Compound & Space group & Case & Functional & Cell volume per atom [Å^3/atom] & measured \\
\hline
rocksalt SrO & Fm-3m, #225 & -3% biaxial strain in the (001) plane & rigid-ion Morse (force field) & 16.2 & unstrained SrO (Fm-3m): volume 17.19 Å³/atom (298 K, diffraction) \\
2H-AlN & - & at 6 GPa & PBEsol & 10.2 & AlN (P63mc) at ambient pressure: volume 10.43 Å³/atom (diffraction) \\